First-principles data

When tin dioxide (SnO2) (space group Pbca) is calculated with PBEsol, the average volume per atom is 11.0 A^3/atom. As measured, SnO2 (P42/mnm) has a volume of 11.92 Å³/atom (diffraction). We ran vdW-DF3-opt1 on Y2ScRh3Ni3In3 (space group Imm2) and found that its mean density of states in a window of roughly ±0.4 eV centred on EF is 0.662 states/eV per atom. We ran rVV10 on SnF2Cl2 (space group P2/c) (at 4.5 GPa) and found that its calculated bandgap energy is 1.75 eV. When CsAsTe2 (space group R3m) is calculated with r²SCAN, the D_calc is 5.346 g/cm³, the nearest-neighbor distance averaged over all atoms is 3.161 Å, the unit-cell edge length a is 4.326 Å, the cell parameter along the c axis is 26.62 Å and the average Cs-site bond length (6 nearest neighbors) is 3.810 Å. We ran r²SCAN on Sr2Mg2SiGe (space group P4mm) (under uniaxial strain of -1.5% in the [110] direction) and found that its mean density of states in a window of roughly ±0.2 eV centred on EF is 0.045 states/eV per atom, its elastic strain energy is 1.568 meV per atom and its σ (uniaxial, tension positive) is -1.308 GPa. When Ga2Al2TeSe5 (space group Cm) is calculated with MACE-MPA-0+D3(BJ) (machine-learned potential), the compression modulus is 38 GPa. We ran HSE06 on Cs2NaCdF6 (space group Fm-3m) (at 4 GPa) and found that its softest optical mode frequency at q = 0 (negative if unstable) is -107.3 cm-1. When ordered Si0.5Sn0.5 (space group P3m1) ((10-10) biaxial strain, ε = +1.2%) is calculated with PBEsol, the average volume per atom is 27.2 A^3/atom. When TaNbIr4Al6 (space group I4/mmm) is calculated with r²SCAN, the calculated bandgap energy is 0.00 eV. When rhodium silicide (RhSi) (space group P213) (constrained to the CoSi lattice) is calculated with TM, the mean density of states in a window of roughly ±0.2 eV centred on EF is 0.096 states/eV per atom. When CeCuGe (space group P63/mmc) (biaxially strained by +1.6% in the (0001) plane, cell otherwise fixed) is calculated with HSE06, the net magnetic moment μ is 0.34 Bohr magnetons per atom. Measurements on unstrained CeCuGe (P63/mmc) find a saturation moment per atom of 0.4 μB (powder, 4.2 K, magnetization to 35 T extrapolated to zero field). We ran PBEsol on CdMg2SeTe2 (space group I-4m2) and found that its calculated bandgap energy is 1.41 eV. When rutile titanium dioxide (shear strain of +1.8% between the [110] and [001] directions) is calculated with PBEsol, the ε∞ (isotropic average) is 7.886 and the mean long-wavelength refractive index is 2.808. Measurements on unstrained TiO2 (rutile, P42/mnm) find an electronic permittivity of 7.37 (weighted mean over directions) and a refractive index of 2.72. When BAl4Sb3As2 (space group R3m) is calculated with PBEsol, the E_f is 0.07 eV per atom. When Cu2HgBrCl2I (space group P1) ((001) biaxial strain, ε = +1.6%) is calculated with PBEsol (remark: without LO-TO splitting), the ω_max(Γ) is 247 cm-1. When Co4Si (space group I4/m) (uniaxial strain ∥ [001]: -1.5%, transverse dimensions constant) is calculated with MACE-MPA-0 (machine-learned potential), the softest optical mode frequency at q = 0 (negative if unstable) is 175.8 cm-1. When COSe (space group R3m) is calculated with HSE06+D3, the calculated smallest direct gap is 5.475 eV. When LaPt4Al3 (space group R-3m) (biaxially strained by +2.25% in the (11-20) plane, cell otherwise fixed) is calculated with r²SCAN, the mean density of states in a window of roughly ±0.2 eV centred on EF is 0.253 states/eV per atom, the elastic strain energy is 16.27 meV per atom and the half-trace of the in-plane stress tensor (compression negative) is 6.183 GPa. When LaIrGe (space group P4/nmm) is calculated with r²SCAN, the mean density of states in a window of roughly ±0.4 eV centred on EF is 0.613 states/eV per atom and the highest Γ-point phonon frequency of the simulation cell is 228.9 cm-1. When La3In2 (space group Immm) (-2.4% biaxial strain in the (010) plane) is calculated with r²SCAN, the mean density of states in a window of roughly ±0.2 eV centred on EF is 0.734 states/eV per atom, the elastic strain energy is 8.002 meV per atom and the half-trace of the in-plane stress tensor (compression negative) is -1.772 GPa. We ran r²SCAN on TaVMoRu (space group F-43m) (remark: doubtful) and found that its average band velocity magnitude at EF is 3.339 10⁵ m/s. We ran LAK on WNbS2Se2 (space group Cm) and found that its mean density of states in a window of roughly ±0.4 eV centred on EF is 0.381 states/eV per atom. We ran PBEsol on calcium orthostannate (Ca2SnO4) (space group I4/mmm) and found that its average volume per atom is 13.7 A^3/atom. Experimentally, Ca2SnO4 (Pbam) has a volume of 13.02 Å³/atom (diffraction). When Au2Al2SeTe3 (space group P3m1) is calculated with rVV10, the average volume per atom is 28.3 A^3/atom.